First-principles data

hexagonal indium nitride
functional: PET-OMat-S+D3(BJ) (machine-learned potential)
remark: without LO-TO splitting
highest Γ-point phonon frequency: 555 1/cm
observed: InN (F-43m): highest zone-centre phonon 457 cm⁻¹ (film, Raman scattering)

MgSnN2 (space group R3m), +2% biaxial strain in the (11-20) plane
functional: DFT-LDA
remark: without LO-TO splitting
highest Γ-point phonon frequency: 652 1/cm

SnGeSi6 (space group P-42m)
functional: GGA-PBE
remark: without LO-TO splitting
highest Γ-point phonon frequency: 457 1/cm

GaAlP2 (space group R3m)
functional: GFN1-xTB (tight binding)
remark: without LO-TO splitting
highest Γ-point phonon frequency: 371 1/cm

Sn2ZrTiO4S2 (space group I4mm)
functional: DFT-LDA
remark: without LO-TO splitting
highest Γ-point phonon frequency: 723 1/cm

Ga4AlAs5 (space group I-4m2)
functional: GFN1-xTB (tight binding)
remark: without LO-TO splitting
highest Γ-point phonon frequency: 337 1/cm

CoAl3 (space group Pm-3m), uniaxial strain ∥ [111]: +2.4%, transverse dimensions constant
functional: GGA-PBEsol
remark: without LO-TO splitting
highest Γ-point phonon frequency: 409 1/cm

In3PAs2 (space group P3m1), under uniaxial strain of +2% in the [0001] direction
functional: GFN1-xTB (tight binding)
remark: without LO-TO splitting
highest Γ-point phonon frequency: 325 1/cm

In2Al3As4Sb (space group R3m)
functional: PET-OMat-S+D3(BJ) (machine-learned potential)
remark: without LO-TO splitting
highest Γ-point phonon frequency: 366 1/cm

CdIn2HfO6 (space group P-6m2)
functional: MACE-MPA-0 (machine-learned potential)
remark: without LO-TO splitting
highest Γ-point phonon frequency: 606 1/cm

WMoS2Se2 (space group P-6m2), at 6 GPa
functional: PBE+D3(BJ)
remark: without LO-TO splitting
highest Γ-point phonon frequency: 469 1/cm

γ-gallium selenide (space group R3m)
functional: PBE+D3(BJ)
remark: without LO-TO splitting
highest Γ-point phonon frequency: 309 1/cm
observed: highest zone-centre phonon 307.4 cm⁻¹ (γ, single crystal, 298 K, A1 mode, Raman scattering)

zinc germanium nitride (space group P3m1), under uniaxial strain of +0.8% in the [11-20] direction
functional: PET-OMAD-S (machine-learned potential)
remark: without LO-TO splitting
highest Γ-point phonon frequency: 758 1/cm
observed: unstrained ZnGeN2 (Pna21): highest zone-centre phonon 785.9 cm⁻¹ (single crystal, polarized micro-Raman)

β-gallium(II) sulfide, (0001) in-plane biaxial strain of -0.75%
functional: PBE+D3(BJ)
remark: without LO-TO splitting
highest Γ-point phonon frequency: 364 1/cm
observed: unstrained GaS (layered hexagonal, P63/mmc): highest zone-centre phonon 359 cm⁻¹ (Raman spectroscopy)

WMoSe4 (space group P-6m2), (0001) in-plane biaxial strain of +2.25%
functional: optB88-vdW
remark: without LO-TO splitting
highest Γ-point phonon frequency: 329 1/cm

AgY (space group Pm-3m)
functional: PET-MAD-S 1.6 (machine-learned potential)
remark: without LO-TO splitting
highest Γ-point phonon frequency: 116 1/cm

In4GeO8 (space group C2/m)
functional: SevenNet-l3i5+D3(BJ) (machine-learned potential)
remark: without LO-TO splitting
highest Γ-point phonon frequency: 691 1/cm

platinum disulfide (space group Fd-3m)
functional: GGA-PBE
remark: without LO-TO splitting
highest Γ-point phonon frequency: 340 1/cm
observed: PtS2 (P-3m1): highest zone-centre phonon 343 cm⁻¹ (film, Raman)

WMoGe2Si2 (space group Cm)
functional: SevenNet-l3i5 (machine-learned potential)
remark: without LO-TO splitting
highest Γ-point phonon frequency: 424 1/cm

hcp ruthenium, at 4 GPa
functional: EAM (force field)
remark: without LO-TO splitting
highest Γ-point phonon frequency: 313 1/cm

SiGe (space group P63mc), (0001) in-plane biaxial strain of -4.5%
functional: Tersoff (force field)
remark: without LO-TO splitting
highest Γ-point phonon frequency: 561 1/cm
observed: Si0.5Ge0.5 (diamond-type random alloy, Fd-3m): highest zone-centre phonon 490 cm⁻¹ (film, 300 K, Raman scattering)

ZnSc2O4 (space group Fd-3m)
functional: GGA-PBEsol
remark: without LO-TO splitting
highest Γ-point phonon frequency: 620 1/cm

ε-cobalt monosilicide, (001) in-plane biaxial strain of +0.5%
functional: GGA-PBEsol
remark: without LO-TO splitting
highest Γ-point phonon frequency: 438 1/cm
observed: unstrained CoSi (B20 cubic, P213): highest zone-centre phonon 423.4 cm⁻¹ (single crystal, 40 K, inelastic neutron scattering)

TaCo2 (space group Fd-3m)
functional: PET-OMat-S (machine-learned potential)
remark: without LO-TO splitting
highest Γ-point phonon frequency: 357 1/cm